{"compound": "trigonal Sn4C3Ge", "space_group": "P3m1, no. 156", "system": "+0.75% equibiaxial strain in (11-20)", "method": "GGA-PBEsol", "density of states N(E) averaged over approximately EF ± 0.2 eV [states/eV per atom]": 0.263, "strain energy per atom [meV/atom]": 0.964, "mean in-plane stress (negative in compression) [GPa]": 1.420}
{"compound": "monoclinic CdPbO2", "space_group": "P21/m, no. 11", "method": "PBE+D3(BJ)", "calculated energy band gap [eV]": 0.9}
{"compound": "trigonal YScGaN3", "space_group": "P3m1, no. 156", "system": "in the YScInN3 lattice", "method": "GW (G0W0@PBE)", "calculated Eg (direct) [eV]": 2.681}
{"compound": "cubic TiCo", "space_group": "Pm-3m, no. 221", "system": "at 8 GPa", "method": "RPBE", "mean carrier speed at the Fermi energy [10⁵ m/s]": 3.542}
{"compound": "SnO", "system": "sheet", "method": "r2SCAN meta-GGA", "remark": "doubtful", "harmonic mean of the directional hole effective masses [m₀]": 5.411}
{"compound": "Cu3Au-type TiPt3", "method": "r2SCAN meta-GGA", "volume [A^3/atom]": 15, "lab value": "volume 14.80 Å³/atom (diffraction)"}
{"compound": "triclinic Pd3Fe2PtO8", "space_group": "P-1, no. 2", "method": "r2SCAN meta-GGA", "magnetic moment [Bohr magnetons per atom]": 0.7}
{"compound": "trigonal Al2InN3", "space_group": "P-3m1, no. 164", "system": "+2% equibiaxial strain in (0001)", "method": "DFT-LDA", "calculated Eg (direct) [eV]": 2.441}